Calculated properties

| compound | symmetry | case | theory | remark | result | lab value |
|---|---|---|---|---|---|---|
| Nb4O5 | P42/nmc | point defect N_O (site 1 of 2), site fraction 1/20 | GGA-PBEsol | - | density of states within about 0.4 eV of the Fermi level 0.341 states/eV per atom | - |
| AgAlS2 | P3m1 | W substituting for Ag, 1 in 9 | r²SCAN | - | net spin moment of the cell 5 μB; largest spin moment on one atom 2.455 μB | - |
| CoAg4Cu3 | P3m1 | Pd substituting for Ag (next to 9 Ag and 3 Cu), 25% Pd | LDA | - | density of states within about 0.4 eV of the Fermi level 0.591 states/eV per atom; spin polarisation near the Fermi level -40.98 %; net spin moment of the cell 1.62 μB; largest spin moment on one atom 1.679 μB | - |
| SrMnSb2 | P4/nmm | - | mBEEF | not the ground state | density of states within about 0.2 eV of the Fermi level 0.575 states/eV per atom; spin polarisation near the Fermi level -15.29 %; largest spin moment on one atom 3.899 μB | SrMnSb2 (orthorhombic Pnma): ordered moment = 3.8 μB (for Mn, neutron diffraction) |